Calculated properties

hybrid DFT (HSE06) gives tetragonal Hg2SiS4 (space group I-42m) a V/N of 25.0 Å^3/atom.
r2SCAN+D3(BJ)-ATM predicts that orthorhombic C10H6As4O4 (space group Fmmm) has a V/N of 14.9 Å^3/atom.
DFT-LDA gives tetragonal KBe4As3 (space group P4/mmm) a V/N of 16.4 Å^3/atom.
r2SCAN+D3(BJ) predicts that triclinic C6H12N2PdS4 (space group P-1) (at a pressure of 4.5 GPa) has a V/N of 9.1 Å^3/atom.
rev-vdW-DF2 predicts that monoclinic Mo4SSe3Te4 (space group Cm) (at a pressure of 4 GPa) has a V/N of 21.0 Å^3/atom.
r2SCAN+rVV10 gives PtNi3S6 (space group R32) a V/N of 15.4 Å^3/atom.
Measurements on UNI (P4/nmm) find a volume of 24.43 Å³/atom (diffraction). r2SCAN+D3(BJ) gives tetragonal UNI (space group P4/nmm) a V/N of 24.1 Å^3/atom.
DFT (r2SCAN) predicts that hexagonal V3Co2Ga3 (space group P-62m) has a V/N of 13.0 Å^3/atom.
DFT (r2SCAN) gives rhombohedral CoAg4Al3 (space group R3m) (ISPIN = 1) a V/N of 15.5 Å^3/atom.
PET-OMAD-S (machine-learned potential) predicts that tetragonal Sr2SnO4 (space group P42/ncm) (+2.4% isotropic strain within the (001) plane) has a V/N of 15.2 Å^3/atom.
EAM (force field) gives tetragonal Pt2AgCu2 (space group I4mm) a V/N of 14.0 Å^3/atom.
DFT (PBEsol) gives monoclinic ZrCr2MnO8 (space group Cm) a V/N of 11.7 Å^3/atom.
DFT (PBEsol) predicts that tetragonal Ba6SiGeO2 (space group I-42m) has a V/N of 29.6 Å^3/atom.
When TeO2 (P212121) is measured, the volume is 15.23 Å³/atom (diffraction). DFT (PBEsol) predicts that γ-TeO2 has a V/N of 14.9 Å^3/atom.
DFT (PBEsol) gives In2B3N5 (space group I-4m2) (at 2 GPa) a V/N of 8.9 Å^3/atom.
PET-OMat-S (machine-learned potential) predicts that Ga5NAs4 (space group Imm2) has a V/N of 20.9 Å^3/atom.